Calculations on ordered In₀.₅Ga₀.₅Se (Cm) with rev-vdW-DF2 yield a V/N of 25 Å³/atom.
Experimentally, Ba3 In2 O6 (I4/mmm) has a volume of 17.33 Å³/atom (diffraction). Calculations on Ba3 In2 O6 (I4/mmm) with r2SCAN meta-GGA yield a V/N of 17 Å³/atom.
Calculations on Br2 Li3 N3 (C2/m) with r2SCAN meta-GGA yield a V/N of 16 Å³/atom.
In the lab, Ag2 Mo1 O4 (Fd-3m) shows a volume of 14.45 Å³/atom (298 K, diffraction). With r2SCAN meta-GGA, we obtain for Ag2 Mo1 O4 (Fd3̄m) a V/N of 14 Å³/atom.
Experiment gives Ca1 H2 (Pnma) a volume of 11.98 Å³/atom (diffraction). With r2SCAN meta-GGA, we obtain for Ca1 H2 (Fm3̄m) a V/N of 13 Å³/atom.
As measured, Al1 Bi1 Cl6 (P21/c) has a volume of 29.79 Å³/atom (diffraction). Calculations on Al1 Bi1 Cl6 (R3̄) with r2SCAN+rVV10 yield a V/N of 24 Å³/atom.
Calculations on Cs2Ag2Cd (R-3m) with r2SCAN meta-GGA yield a V/N of 48 Å³/atom.
Measurements on Fe3Ge (P63/mmc) find a volume of 12.21 Å³/atom (diffraction). With r2SCAN meta-GGA, we obtain for L12 Fe₃Ge a V/N of 12 Å³/atom.
With r2SCAN+D4, we obtain for As3 P1 Si2 Zn2 (Fmm2) a V/N of 21 Å³/atom.
Calculations on O3 Pd1 Tl6 (P3̄1m) with HSE06 hybrid DFT yield a V/N of 22 Å³/atom.
Calculations on HfH (P-3m1) with r2SCAN meta-GGA yield a V/N of 12 Å³/atom.
With r2SCAN meta-GGA, we obtain for K2 Nb2 O5 (P4/mmm) a V/N of 14 Å³/atom.
Calculations on MoO₃·H₂O (P2₁) with r2SCAN+D4 yield a V/N of 10 Å³/atom.
With r2SCAN meta-GGA, we obtain for YTa3S6 (R32) a V/N of 20 Å³/atom.
Calculations on Ag2BiI5 (I4/m) with r2SCAN+rVV10 yield a V/N of 37 Å³/atom.
With r2SCAN+rVV10, we obtain for Bi2 I1 In1 Se4 (R3m) a V/N of 31 Å³/atom.
With r2SCAN meta-GGA, we obtain for KOCN (R-3m) a V/N of 20 Å³/atom.
In experiments on K2Sn2O3 (R-3m), the volume is 21.28 Å³/atom (diffraction). With DFT (PBEsol), we obtain for K2Sn2O3 (Cm) a V/N of 21 Å³/atom.
With r2SCAN meta-GGA, we obtain for CsCaTaO4 (I-4) a V/N of 26 Å³/atom.
With r2SCAN meta-GGA, we obtain for As1 Li7 Na13 (P4/mmm) a V/N of 30 Å³/atom.
With optB86b-vdW, we obtain for Br5 H1 I1 Zr2 (Pm) a V/N of 29 Å³/atom.
With r2SCAN+rVV10, we obtain for As1 La1 Li1 Sb1 (P4/nmm) a V/N of 24 Å³/atom.
Calculations on Ca1 Mg2 Pt2 (I4/mmm) with r2SCAN meta-GGA yield a V/N of 20 Å³/atom.
Calculations on Ac1 Cu2 Si2 (I4/mmm) with r2SCAN+rVV10 yield a V/N of 18 Å³/atom.